Computed values

[hybrid DFT (HSE06)] 3R-MoTe2 in R3m (remark: doubtful: it includes the strain energy of another functional's geometry): formation enthalpy = -0.33 eV/atom [measured: MoTe2 (P21/m): formation enthalpy = -84 kJ/mol (powder, 298.15 K, quoted from O'Hare and Hope)]
[DFT (r2SCAN)] Mo5Ti in P4/mmm: N(E) within ~0.2 eV of E_F = 0.502 states/eV per atom, intraband plasma frequency ω_p (isotropic average) = 6.457 eV, unscreened plasma energy in the basal plane = 6.739 eV, Drude plasma energy ħω_p along the c axis = 5.851 eV, direction-averaged ρλ = 9.114 10⁻¹⁶ Ω m², basal-plane ρλ = 8.550 10⁻¹⁶ Ω m²
[vdW-DF-C09] MgGe2I6 in C2/m: volume per atom = 33.7 A^3/atom
[optB86b-vdW] CoPSe in Pmn21: N(E) within ~0.2 eV of E_F = 0.103 states/eV per atom
[AM05] Al5P3BiSb in R3m, +1.8% [1-100]/[0001] shear strain: N(E) within ~0.2 eV of E_F = 0.074 states/eV per atom
[optB88-vdW+SOC] VF2Cl2 in P2/c: total magnetic moment per atom = 0.20 Bohr magnetons per atom
[SevenNet-0 (machine-learned potential)] HfCdCu2Se2Te2 in Fmm2: volume per atom = 27.9 A^3/atom
[HSE03] MoTa3 in Immm: volume per atom = 17.4 A^3/atom
[r²SCAN+D4] SrBa2H3O3Br3 in R3: hole effective mass m_h* harmonically averaged over directions = 1.384 m_e, maximum zone-centre vibrational frequency of the computational cell = 3736 cm-1, E_mix (ref. SrHOBr and BaHOBr, both P3m1) = -2.521 meV per atom
[hybrid DFT (HSE06)] B2 MnNi, -1.6% uniaxial strain parallel to [110]: N(E) within ~0.2 eV of E_F = 0.132 states/eV per atom, spin polarisation near the Fermi level = 100 %, max. atomic spin moment m_s = 4.064 Bohr magnetons, strain energy = 1.652 meV per atom, applied uniaxial stress (σ > 0 for tension) = -3.163 GPa
[DFT (r2SCAN)] CuNi3Si2 in P6/mmm: ρλ figure of merit for c-axis transport = 6.776 10⁻¹⁶ Ω m²
[r²SCAN0+SOC] AgInAt4 in I-4, +1.6% biaxial strain in the (001) plane, other dimensions held: calculated minimum direct band gap = 2.163 eV
[PET-OMAD-S (machine-learned potential)] AgGaTe2 in I-42d: volume per atom = 30.0 A^3/atom [measured: volume = 29.51 Å³/atom (diffraction)]
[DFT (r2SCAN)] Pd2LaCaSb2 in P-3m1: calculated band gap E_g = 0.00 eV
[optPBE-vdW] Cs2H6GeO6 in R-3: volume per atom = 12.8 A^3/atom
[hybrid DFT (HSE06)] In5AlP4As2 in P3m1, +0.8% biaxial strain in the (0001) plane: volume per atom = 26.0 A^3/atom
[r²SCAN+rVV10] NiCoLaCa in Amm2 (remark: doubtful: it includes the strain energy of another functional's geometry): formation enthalpy = 0.06 eV/atom
[PET-OMat-S (machine-learned potential)] Zn4CdSe4Te in Imm2: lowest zone-center optical phonon frequency (negative if imaginary) = 36.09 cm-1
[DFT-PBEsol] Ni2CoY3 in P4/mmm (remark: without LO-TO splitting): top zone-centre optical mode = 193 cm-1
[hybrid DFT (HSE06)] Hf2RhPt3 in P4mm: bulk modulus K = 200 GPa
[SevenNet-l3i5 (machine-learned potential)] GaRhHfMg in F-43m: volume per atom = 17.2 A^3/atom
[DFT (r2SCAN)] Ni4La4As2SbP in Imm2 (remark: doubtful: the cell and its end members may not have kept one structure): E_mix (ref. La2Ni2AsP and La2Ni2AsSb, both P-6m2) = -0.704 meV per atom
[DFT (r2SCAN)] χ-Co3W, -3% biaxial (0001) strain at constant perpendicular cell length (remark: without LO-TO splitting): top zone-centre optical mode = 343 cm-1
[hybrid DFT (HSE06)] Al2Ru3Ti in Cmmm: N(E) within ~0.2 eV of E_F = 0.440 states/eV per atom